Task: estimate the r2SCAN+D4 result for A15 Nb3Al [Pm-3n].
Answer: cell volume per atom 17.3 Å³/atom

When AlSb (F-43m) is measured, the C44 is 40.76 GPa.
Task: estimate the HSEsol result for AlSb [F-43m].
Answer: C33 89.6 GPa, C44 42.0 GPa and C66 42.0 GPa

As measured, CdF2 (Fm-3m) has a shear modulus of 33 GPa, a Poisson's ratio of 0.36 (fluorite, 295 K, Hill average of single-crystal constants, ultrasonic pulse), a C11 of 184 GPa (cubic) and a C12 of 67 GPa (cubic).
Task: estimate the revPBE result for fluorite CdF2.
Answer: effective isotropic shear modulus μ 22.3 GPa, polycrystalline elastic modulus E 61.3 GPa, isotropic Poisson's ratio 0.376, C11 150 GPa, C12 48.1 GPa and C13 48.1 GPa

Q: What does r2SCAN+D3 give for BaV2O6·H2O [P212121]?
A: The calculated VBM–CBM gap is 3.51 eV.

As measured, ThO2 (Fm-3m) has a band gap of 5.4 eV (fluorite (cubic), single crystal, spectroscopic ellipsometry).
Task: estimate the r2SCAN with independent particles and HSE06's gap, where absorption reaches 1 per μm result for thorianite (ThO2) (geometry: r2SCAN) (remark: by direct transitions alone, 0.23 eV above the indirect gap).
Answer: calculated optical (excitonic) gap 6.35 eV

Q: What does HSEsol give for PdCrO2 [R-3m]?
A: The compression modulus is 209 GPa.

In the lab, LiTi2O4 (Fd-3m) shows a highest zone-centre phonon of 625 cm⁻¹ (at 294 K, by Raman scattering, on a single-crystalline film).
Task: estimate the MS2 result for spinel LiTi2O4 [Fd-3m] (remark: without LO-TO splitting).
Answer: highest-frequency Γ mode without LO–TO splitting 638 1/cm

As measured, Bi4GeTe7 (P-3m1) has a formation enthalpy of -231.7 kJ/mol (powder, 298 K, EMF of concentration cells).
Q: What does HSE06+D3 give for Bi4GeTe7 [P-3m1]?
A: The E_f is -0.23 eV atom⁻¹.

When TiO2 (I41/amd) is measured, the cohesive energy is 6.5625 eV per atom (anatase, 0 K).
Q: What does r2SCAN+rVV10 give for anatase (TiO2)?
A: The E_coh is 6.91 eV atom⁻¹.

As measured, Ba2YInSe5 (Cmc21) has a = 4.252, b = 18.74, c = 13.271 Å (153 K, diffraction, on the paper's own axes).
Q: What does optB86b-vdW give for Ba2YInSe5 [Cmc21]?
A: The lattice parameter a is 4.270 Å, the cell length b is 18.750 Å and the c-axis lattice parameter is 13.272 Å.

Q: What does GGA-PBEsol give for spinel MnCr2S4 [Fd-3m]?
A: The E_f is -0.68 eV atom⁻¹.

In the lab, NaYbS2 (R-3m) shows a volume of 21.68 Å³/atom (293 K, diffraction).
Task: estimate the r2SCANh result for NaYbS2 [R-3m].
Answer: cell volume per atom 21.8 Å³/atom